Calculated properties

We ran r²SCAN+U on the barium molybdenum rhenium oxide Ba2MoReO6 [Fm-3m, no. 225] and found that its shear modulus is 80 GPa and its Young's modulus is 207 GPa.

We ran r2SCAN meta-GGA on the barium hafnium molybdenum oxide Ba2HfMoO6 [P4/mmm, no. 123] and found that its density is 7.65 g/cm³, its energy above competing phases is 22 meV/atom, its cohesive energy is 6.44 eV/atom and its states at Fermi level is 0.14 per eV per atom.

When LiMo3Se3 [P-3] is calculated with r2SCAN meta-GGA, the formation energy is -0.7 eV per atom.

When intermetallic Ca5PdCd2 [Fmmm, no. 69] is calculated with r2SCAN meta-GGA, the density is 3.65 g/cm³, the energy above competing phases is 16 meV/atom, the cohesive energy is 2.48 eV/atom and the states at Fermi level is 0.68 per eV per atom.

We ran RPBE on the hafnium sulfide Hf2S [P63/mmc, no. 194] (compare: mixture) and found that its volume in RPBE is 19.98 Å³ per atom and its formation energy in RPBE is -0.949 eV per atom.

When intermetallic U3Au4Ga4 [C2/m, no. 12] is calculated with r2SCAN meta-GGA, the formation energy is -0.4 eV per atom.

When MgNbO3F [Pc, no. 7] is calculated with DD-r²SCANH with spin-orbit coupling, the theoretical band gap is 6.6 eV.

When Cs2HBr [R-3m] is calculated with G0W0 from r²SCAN, the theoretical excess of the least direct gap over the band gap by G0W0, before the exciton is 0.16 eV.

We ran DD-r²SCANH with spin-orbit coupling on the mercury palladium sulfide HgPdS2 [C2/m, no. 12] and found that its excess of the least direct gap over the band gap by DD-r2SCANH is 0.59 eV.

When the lithium tantalum sulfide Li8Ta2S9 [P-1, no. 2] is calculated with r2SCAN meta-GGA, the magnetic moment is 0.0 μB per atom.

We ran r²SCAN+U on Ni3Mn4ThO12 [Im-3] and found that its formation energy is -2.0 eV per atom.

When the nickel zirconium chloride NiZrCl6 [Pnn2, no. 34] is calculated with r²SCAN+U, the largest atomic moment is 1.69 μB, the magnetisation is 0.00 T and the lead of parallel spins over the best other order is -1 meV per magnetic atom.

We ran r2SCAN meta-GGA on the strontium nickel platinum oxide Sr3NiPtO6 [R-3c, no. 167] and found that its theoretical band gap is 2.2 eV.

When In2BrCl [Amm2, no. 38] is calculated with HSE06 hybrid DFT, the theoretical least direct gap is 1.70 eV.

We ran G0W0 with spin-orbit coupling on the thallium magnesium fluoride Tl3Mg2F7 [Cmmm, no. 65] and found that its theoretical band gap is 5.6 eV.

When the lithium zirconium ruthenium antimonide LiZrRuSb [F-43m, no. 216] is calculated with DFT (PBE), the magnetic moment is 0.0 μB per atom.

When Ba2PuPoO6 [C2/m, no. 12] is calculated with r2SCAN meta-GGA, the largest atomic moment is 3.58 μB, the magnetisation is 0.00 T and the lead of parallel spins over the best other order is -1 meV per magnetic atom.

When the cesium lutetium tin sulfide CsLuSnS4 [R-3, no. 148] is calculated with r²SCAN+rVV10, the formation energy is -1.4 eV per atom.

We ran DFT (PBE) on the sodium aluminum hydride NaAlH4 [P-1, no. 2] and found that its theoretical band gap is 5.1 eV.

When the ytterbium magnesium oxide YbMgO2 [R-3m, no. 166] is calculated with DFT-LDA, the formation energy is -3.0 eV per atom.

We ran r2SCAN meta-GGA on the magnesium selenide Mg4Se3 [P-43m, no. 215] and found that its magnetic moment is 0.0 μB per atom.

We ran r²SCAN+U on trirutile Cr2TeO6 and found that its largest atomic moment is 2.40 μB, its magnetisation is 0.00 T and its lead of parallel spins over the best other order is -25 meV per magnetic atom. Measurements on it find an ordered moment of 2.45 μB (powder, for Cr, 4.2 K, neutron diffraction).

We ran DFT (PBE) on ZrOS [R-3m, no. 166] (compare: structure) and found that its volume in PBE is 18.92 Å³ per atom and its formation energy in PBE is -2.452 eV per atom. As measured, ZrOS (P213) has a volume of 15.40 Å³/atom (diffraction).

When the sodium beryllium fluoride NaBe2F5 [Cc, no. 9] is calculated with r2SCAN meta-GGA, the theoretical least direct gap is 7.97 eV.